Calculated properties

1. bcc Cr: DFT-r2SCAN DOS within ~0.2 eV of E_F 0.615 states/eV per atom, mean Fermi velocity ⟨v_F⟩ 5.658 10⁵ m/s
2. monoclinic TaSnS2Se2 (Pm), P dopant on a Se site (next to 2 Sn and 1 Ta), 1 in every 8 substituted: r2SCAN+D3(BJ) cell parameter a 5.982 Å, length of lattice vector b 3.602 Å, cell parameter along the c axis 6.590 Å, ⟨d_NN⟩ (dopant site, 3-fold coordination) 2.540 Å, lattice volume change on a per-atom basis -0.840 %
3. monoclinic ordered In0.25Ga0.25Al0.5P(010) slab (Cm), 9.9 Å thin film: PBE+D3(BJ) IP 5.50 eV
4. cubic perovskite CsHgF3: PET-MAD-S 1.6 (machine-learned potential) G_Hill 17.78 GPa, Young's modulus (Voigt–Reuss–Hill average) 48.38 GPa, stiffness matrix element C11 89.85 GPa, stiffness matrix element C12 41.65 GPa, stiffness matrix element C44 14.48 GPa
5. intermetallic IrCoAl2, (110) film, ca. 8 Å thick, outermost aluminum exchanged for platinum: DFT-PBEsol DOS within ~0.2 eV of E_F 1.215 states/eV per atom, spin polarization ratio near the Fermi energy -37.11 %, largest local magnetic moment (spin contribution) 1.225 Bohr magnetons
6. B20 NiSi (P213), Ir substituting for Ni, 1 in 16: optB88-vdW (remark: doubtful: it includes the strain energy of another functional's geometry) substitution energy E_sub -0.43 eV
7. L12 WCo3(111) slab, 8.3 Å thin film: DFT-PBE average distance from each atom to its closest neighbor 2.436 Å, z_max − z_min of the slab's atomic positions 6.220 Å, min. internuclear distance 2.426 Å
8. orthorhombic ordered Sn0.25Si0.25Ge0.5 (Pmm2), neutral Li interstitial, supercell size: 32 atoms: WC computed gap between the highest occupied and lowest unoccupied levels 0.000 eV
9. orthorhombic niobium tungsten silicide (NbWSi4) (Cmmm): SevenNet-0 (machine-learned potential) formation energy from the elements -0.42 eV/atom
10. tetragonal yttrium titanium germanide (YTiGe) (P4/nmm), neutral Y vacancy, 24-atom supercell, referenced to the pure elements: rev-vdW-DF2 (remark: doubtful: it includes the strain energy of another functional's geometry) formation energy E_f 3.54 eV
11. tetragonal intermetallic NiIn2(101) slab (I4/mcm), 6.3 Å thin film: DFT-PBE WF 4.19 eV
12. triclinic SnP2O7 (P-1), N dopant on an O site (site 5 of 7), 1 in every 28 substituted: DFT-r2SCAN total spin moment m_s of the cell 1 Bohr magnetons, largest local magnetic moment (spin contribution) 0.522 Bohr magnetons
13. ZnCl2 (Pna21): DFT-r2SCAN formation energy from the elements -1.36 eV/atom [measured: formation enthalpy -415.1 kJ/mol, or -1.434 eV per atom (at 298 K)]
14. zinc-blende InP (F-43m), (110) surface, 8.4 Å film: RPBE+D3(BJ) computed lowest direct bandgap 1.315 eV [measured: bulk InP (zincblende, F-43m): band gap 1.41 eV (0 K)]
15. Ge3Si (P3m1), neutral Ge vacancy (site 8 of 9), 48-atom cell: DFT-PBE (remark: doubtful) total spin moment m_s of the cell 0.203 Bohr magnetons, largest local magnetic moment (spin contribution) 0.044 Bohr magnetons
16. IrCo6 (R-3): WC magnetic moment per atom 1.31 Bohr magnetons per atom